Computed values

LaAl4 (I4/mmm)
functional: PBEsol
room-temperature resistivity: 19.8 uOhm cm

cubic Rb (Im-3m), at 4.5 GPa
functional: PBEsol
room-temperature resistivity: 6.9 uOhm cm
experiment: Rb (Im-3m) at ambient pressure: resistivity 12.5 μΩ cm (DC)

alpha-Ca, +1.5% shear strain between [001] and [110]
functional: PBEsol
room-temperature resistivity: 9.7 uOhm cm
experiment: unstrained Ca (Fm-3m): resistivity 3.42 μΩ cm (under normal conditions)

face-centered cubic Al, -1.5% biaxial strain in the (001) plane
functional: r2SCAN
remark: doubtful: the k-mesh, or the interpolation on it, may be too coarse
room-temperature resistivity: 1.9 uOhm cm
experiment: unstrained Al (fcc, Fm-3m): resistivity 2.66 μΩ cm (300 K, eddy current conductivity)